crystal; space group; case; method; remark; result; experimental value
tetra-auricupride (AuCu); -; uniaxial strain ∥ [100]: +2%, transverse dimensions constant; PET-OMAD-S (machine-learned potential); -; "energy relative to the unstrained cell 3.255 meV/atom; uniaxial stress, positive in tension 3.518 GPa"; -
Al1 Au1; P-6m2; 1/1 SL; PBEsol; -; resistivity times mean free path, ρλ (along c) 8.288 10⁻¹⁶ Ω m²; -
Au1 Ni1 Pd1 Sn2; P3m1; +1% (10-10) biaxial strain, out-of-plane dimension fixed; r2SCAN; without LO-TO splitting; top optical phonon 199 cm-1; -
Ga2 In2 S3 Te1; P3m1; -; rVV10; -; bulk modulus 31 GPa; -
Cl4 Cu1 Li3; R3m; -; vdW-DF2; -; energy of formation -1.79 eV/atom; -
Ba2 Cu1 Ir1; R3m; +1.5% (0001) biaxial strain, out-of-plane dimension fixed; HSE06; -; computed band gap 0.00 eV; -
TaVGa; Imma; -0.5% biaxial strain in the (100) plane; r2SCAN; without LO-TO splitting; top optical phonon 412 cm-1; -
Bi2O2S (bismuth oxysulphide); Pnnm; pressurized to 12 GPa; r2SCAN; -; "longest distance from S to its first shell of neighbours 3.728 Å; change in volume -11.43 %"; -
As2 Cr1 Ti1; P-3m1; same cell size and shape as CrHfAs2; PBEsol; -; net moment 0.00 μB/atom; -
Al1 Ca1 Cu1 Zn1; R3m; -; PBEsol; -; energy of formation -0.24 eV/atom; -
Ce2 N2 Te1; P-3m1; -; HSE06; -; "density 7.296 g/cm³; mean distance to the nearest neighbour 2.424 Å; lattice constant a 3.950 Å; lattice constant c 7.341 Å; mean distance from the Te site to its 12 nearest neighbours 3.433 Å"; -
Cs1 Li1 Mn1 Te2; I-4m2; +1.6% (001) biaxial strain, out-of-plane dimension fixed; PBEsol+U; not the ground state; net moment 1.00 μB/atom; -
Al1 Co6 P4; P-6m2; -; PBEsol; without LO-TO splitting; top optical phonon 476 cm-1; -
Si7 Sn1; R3; -; r2SCAN; without LO-TO splitting; top optical phonon 472 cm-1; -
C49 titanium disilicide; Cmcm; biaxially strained by +2% in the (100) plane; HSE06; without LO-TO splitting; top optical phonon 456 cm-1; -
Cu2 Mn1 Se4 Si1; I-42m; biaxially strained by +0.8% in the (001) plane; r2SCAN+rVV10; -; volume 21.5 Å³/atom; -
Zn2SSe; Cm; -; r2SCAN; -; volume 21.1 Å³/atom; -
Ge3 Si6 Sn1; Imm2; biaxially strained by +3% in the (100) plane; GFN1-xTB (tight binding); without LO-TO splitting; top optical phonon 404 cm-1; -
Ni1 Rh1 Sc2; P4/mmm; same cell size and shape as Sc2RhPd; r2SCAN; -; "mean distance to the nearest neighbour 2.813 Å; mean distance from the Ni site to its 14 nearest neighbours 2.999 Å"; -
ZnGa2Se4 (zinc selenogallate); P-42m; -; HSE06; -; lowest optical phonon at the zone centre (negative if imaginary) 77.56 cm⁻¹; -
Ag1 Ba1 Sn3; I4mm; -; PBEsol; -; lowest optical phonon at the zone centre (negative if imaginary) 53.13 cm⁻¹; -
Cu2 Ni1 O2 Se2 Sr2; I4/mmm; -; r2SCAN; -; lowest optical phonon at the zone centre (negative if imaginary) 66.39 cm⁻¹; -
CdCN2; R-3m; +1.5% uniaxial strain along [1-100]; HSE06@PBE; -; computed smallest direct gap 3.545 eV; -
Ba1 Cd2 Mg1 Pd2; P-3m1; -; PET-OMAD-S (machine-learned potential); -; "shear modulus (Hill average) 8.01 GPa; Young's modulus (Hill average) 22.90 GPa; elastic constant C11 86.17 GPa; elastic constant C12 80.44 GPa; elastic constant C13 33.09 GPa; elastic constant C33 60.14 GPa"; -
TiPtCu; P4/nmm; -; HSE06; -; energy of formation -0.67 eV/atom; -
AgF; P63/mmc; +1.2% biaxial strain in the (0001) plane; HSE06; doubtful: it relaxed to a cell whose proportions differ from the given one's by over 8%; volume 15.4 Å³/atom; unstrained AgF (Fm-3m): volume = 14.89 Å³/atom (diffraction)
Be1 Ge1 K2 Te4; I-4; -; PBEsol; -; static permittivity 14.4; -
Au1 C1 Ir1 Y2; P4/mmm; -; HSE06; without LO-TO splitting; top optical phonon 856 cm-1; -
In2 Mg1 O6 Si1; R-3; -; HSE06+BSE; -; refractive index at 589 nm with excitons 2.035; -
Ag1 Ir1 S2; R3m; -; r2SCAN; -; hole mass (harmonic mean over directions) 0.893 m_e; -
Zn5S4Te; P3m1; -3% uniaxial strain along [1-100]; HSE06; -; "lattice constant a 3.860 Å; lattice constant c 32.44 Å; density 4.528 g/cm³; mean distance to the nearest neighbour 2.369 Å; shortest distance from Te to its first shell of neighbours 2.544 Å; longest distance from Te to its first shell of neighbours 2.649 Å"; -
Al5 As4 In2 P3; R3m; -; PBE0+SOC; -; computed smallest direct gap 2.471 eV; -